V4WRu [Cmmm], -3% biaxial strain in the (001) plane / PET-MAD-S 1.6 (machine-learned potential) / energy relative to the unstrained cell: 21.94 meV/atom / mean in-plane stress, positive in tension: -8.764 GPa
CdAgGaSe2S [P1] / evGW@r²SCAN / calculated smallest direct gap: 1.224 eV
Sr₂AlO₃H [I4mm] / WC / electron effective mass: 1.52 electron masses
ε-InSe [P-6m2], at 6 GPa / rev-vdW-DF2 / calculated smallest direct gap: 0.550 eV; vs experimental value: InSe (P-6m2) at ambient pressure: band gap = 1.31 eV (4 K, near-band-edge photoluminescence peak)
Cs₂MgH₄ [I4/mmm] / TASK / calculated band gap: 5.3 eV
CuC₄N₂H₄Cl₂ [C2/m] / rVV10 / largest spin moment on one atom: 0.541 μB
Ga₂SiS [I4̄2d], -1% uniaxial strain along [100] / DD-RSH-CAM (remark: doubtful: the step to a band edge, which was taken from another method's bands, may not hold here) / calculated band gap: 2.1 eV
Fr2WOCl5 [I4mm], at 2 GPa / r2SCAN meta-GGA / change in volume: -11.22 %